With r2SCAN, we obtain for a (100)-oriented surface of antiperovskite Y3SnC a specific surface energy of 1.06 J/m². With r2SCAN, we obtain for the palladium thallium germanide Pd7TlGe2 (I4/mmm) a total magnetic moment per atom of 0.00 μ_B/atom. Calculations on the Dy-Cu-Sn compound Dy3Cu4Sn4 (Immm) with r2SCAN yield a density of 9.00 g cm⁻³, a ΔE vs. competing phases of -11 meV/atom and a density of states at the Fermi energy of 0.19 per eV per atom. With r2SCAN, we obtain for the barium niobium oxide Ba3NbO6 (P1) a ΔHf of -2.86 eV per atom. Calculations on Si on S's site in Cd5OS4 (I-4m2) with r²SCAN, against HSE06's band edges yield a defect luminescence band maximum of 0.00 eV and a classical capture barrier height in the configuration coordinate diagram of 0.00 eV. When CsMnF3 (P63/mmc) is measured, the refractive index is 1.527 (powder, at 589 nm, in the basal plane, grain immersion). Calculations on 6H-cesium manganese fluoride (gap: HSE06, wavelength: 589, thickness: 500) with an independent-particle absorption spectrum (r²SCAN+U, shifted to HSE06's gap) yield a theoretical blueshift of the optical absorption onset from the electronic band gap of 0.97 eV, a refractive index at 589 nm of 1.57 and a Δn(589 nm) of 0.002. Calculations on BiBr2F (Immm) with r²SCAN+rVV10 yield a compression modulus of 23 GPa. With r2SCAN, we obtain for the niobium chromium carbide Nb2Cr2C3 (C2/m) a density of 6.95 g cm⁻³, a ΔE vs. competing phases of -6 meV/atom, an atomization energy per atom of 6.47 eV per atom and a density of states at the Fermi energy of 0.30 per eV per atom. With the study of adsorption in HSE06 (starting from r²SCAN's structures), we obtain for a (111)-oriented surface of half-Heusler MgAuSn an energy of adsorption of CO from the Heyd–Scuseria–Ernzerhof (HSE06) functional of -0.32 eV. Calculations on a (100)-oriented surface of sidorenkite (sodium manganese carbonophosphate) with r²SCAN+U+rVV10 yield a specific surface energy of 0.64 J/m². Calculations on Mg2Ir5GeB2 (P4/mbm) with r2SCAN yield a density of 14.20 g cm⁻³, a ΔE vs. competing phases of -77 meV/atom, an atomization energy per atom of 6.06 eV per atom and a density of states at the Fermi energy of 0.12 per eV per atom. Calculations on the (131) surface of Hf6C5 (C2/m) with r2SCAN yield a specific surface energy of 2.00 J/m². Calculations on Au3Te6Se4 (P-1) with HSE06 yield a theoretical band gap Eg of 0.00 eV. With r2SCAN, we obtain for a (001)-oriented surface of barium gallium fluoride BaGaF5 (P212121) a specific surface energy of 0.37 J/m². With r²SCAN+rVV10, we obtain for the copper indium oxide Cu3InO6 (Cmmm) a ΔHf of -0.95 eV per atom. Calculations on the hafnium cobalt copper germanide Hf2CoCuGe2 (Pmc21) with a learned potential, on slabs that it relaxed and DFT didn't yield a ⟨γ⟩_Wulff (MLIP-relaxed slabs, not DFT-relaxed) of 2.178 J/m², a relative area of the predominant {hkl} family on the equilibrium crystal shape (ECS), from MLIP-optimized slabs without DFT reoptimization of 24 %, an equilibrium crystal shape (ECS) flatness (slabs relaxed by ML potential, not DFT) of 1.03, a Wulff shape elongation (MLIP-relaxed slabs, no DFT relaxation) of 1.01 and a sphericity Ψ of the Wulff construction from slabs optimized with a machine-learned interatomic potential and not with DFT of 0.96.